Simulation summary

## O9 Pb3 Sn1 Ti1 Zr1 (No. 8), (010) plane strained biaxially by -1.5%
r2SCAN results
volume: 13.5 Å³/atom

## Co1 Fe1 Pd2 (No. 44), constrained to the Mn₂FeCo lattice
PBEsol results
net moment: 1.20 μB/atom

## Ag1 Cu2 F8 Sc1 (No. 82), (001) plane strained biaxially by +3.6%
PBE0 results
theoretical band gap: 4.04 eV

## gamma-palladium(II) chloride
rVV10 results
hole mass (harmonic mean over directions): 1.677 m_e
shear modulus (Hill average): 9.91 GPa
Young's modulus (Hill average): 26.53 GPa
Poisson's ratio (Hill average): 0.338

## L12 USn₃
HSE06 results
remark: not the ground state; doubtful
net moment: 0.65 μB/atom

## HfTiPd4 (Cmmm)
PBEsol results
volume: 15.7 Å³/atom

## α-tellurium dioxide (No. 92), under uniaxial strain of +2% in the [001] direction, other dimensions fixed
TM results
theoretical band gap: 3.02 eV
experiment: unstrained TeO2 (P41212): optical gap 3.5 eV

## As1 Cu1 K2 P1 Rb3 (No. 166), R3̄m ordering, 100% unlike pairs
PBEsol results
shear modulus (Hill average): 9.03 GPa
Young's modulus (Hill average): 23.41 GPa
highest zone-centre vibration of the computed cell: 347.2 cm⁻¹
energy relative to the R3m order: 0.027 meV/atom
Poisson's ratio (Hill average): 0.296
longitudinal speed of sound in a polycrystal: 3.037 km/s

## orthorhombic cesium lead bromide (No. 62)
PET-OMat-S (machine-learned potential) results
volume: 40.5 Å³/atom
experiment: volume 39.66 Å³/atom (293 K, diffraction)

## Mg2Sc2Pd3Pt9 (Fmm2)
r2SCAN results
volume: 15.4 Å³/atom

## β-tin monosulfide, +2% biaxial strain in (010), no Poisson relaxation
LMBJ results
mean electron mass: 0.27 m_e
experiment: unstrained SnS (orthorhombic, Pnma): electron mass 0.45 m_e (density-of-states)

## VPt2Al4 (R-3m)
PBEsol+DMFT results
remark: not the ground state
largest lasting moment of a d shell in the paramagnet: 2.475 μB
largest instantaneous moment of a d shell: 2.898 μB

## Co1 Ir1 Ti2 (No. 166)
r2SCAN results
theoretical band gap: 0.00 eV

## Ag3 Br1 Se3 Te1 (No. 160)
PET-OMat-S (machine-learned potential) results
volume: 29.6 Å³/atom

## Pt1 S6 V2 (No. 12), +1% axial strain in the [010] direction
HSE06+D3(BJ) results
density of states within about 0.2 eV of the Fermi level: 0.144 states/eV per atom

## N1 Ta3 Zn1 (No. 63), pressure: 4 GPa
PBEsol results
theoretical band gap: 0.00 eV

## C₃H₅P₃O₈ (No. 36)
LDA results
volume: 9.6 Å³/atom

## Ge1 Mn3 N2 (No. 194)
MACE-MPA-0 (machine-learned potential) results
energy of formation: -0.21 eV/atom

## As2 Br1 Ca4 H1 (No. 166)
PET-OMat-S+D3(BJ) (machine-learned potential) results
elastic constant C44: 26.38 GPa
Poisson's ratio (Hill average): 0.271
longitudinal speed of sound in a polycrystal: 4.184 km/s
transverse speed of sound in a polycrystal: 2.345 km/s
elastic Debye temperature: 269.0 K

## Pb3P2Se6 (P-3), +1% uniaxial strain along [1-100]
PBEsol results
mean electron mass: 0.38 m_e

## KSeO4 (P-1), +2.25% uniaxial strain along [100], other dimensions held
PBEsol results
theoretical smallest direct gap: 3.140 eV

## Cd4 Mg1 S1 Se4 (No. 160)
PET-OMat-S (machine-learned potential) results
remark: without LO-TO splitting
top optical phonon: 293 cm-1

## In3 K1 Sb2 Te2 (No. 115)
PBEsol results
remark: doubtful: the gap is so narrow that the bands may be crossed or inverted
theoretical band gap: 0.07 eV

## Ti2Co3Ag2 (R3m)
EAM (force field) results
volume: 14.8 Å³/atom

## Ti2ZrTaW4Si4 (Amm2)
r2SCAN+SOC results
energy of formation: -0.45 eV/atom

## Al1 As1 B1 N1 (No. 156), constrained to the AlBNP lattice
rVV10 results
density of states within about 0.4 eV of the Fermi level: 0.209 states/eV per atom

## Na1 O2 Tb1 (No. 141)
r2SCAN results
net moment: 1.50 μB/atom

## FeZnPb2O6 (R3)
AM05 results
remark: doubtful: it includes the strain energy of another functional's geometry
energy of formation: -1.08 eV/atom

## Mg4 Pt1 Rh1 (No. 65)
r2SCAN results
density: 6.362 g/cm³
mean distance to the nearest neighbour: 2.676 Å
lattice constant a: 4.432 Å
lattice constant b: 10.51 Å
lattice constant c: 4.431 Å
mean distance from the Pt site to its 8 nearest neighbours: 2.678 Å

## FeMoS4Cl (P4/nmm)
rVV10 results
shear modulus (Hill average): 8.27 GPa
Young's modulus (Hill average): 22.39 GPa
largest spin moment on one atom: 2.844 μB
Poisson's ratio (Hill average): 0.353

## Hg2 Mg2 Sr1 (No. 139), (100) plane strained biaxially by +1.6%
r2SCAN results
remark: doubtful: the k-mesh, or the interpolation on it, may be too coarse
strain normal to the (100) plane: -2.943 %

## Hf1 S1 Te1 (No. 166)
SCAN+rVV10 results
density of states within about 0.2 eV of the Fermi level: 0.149 states/eV per atom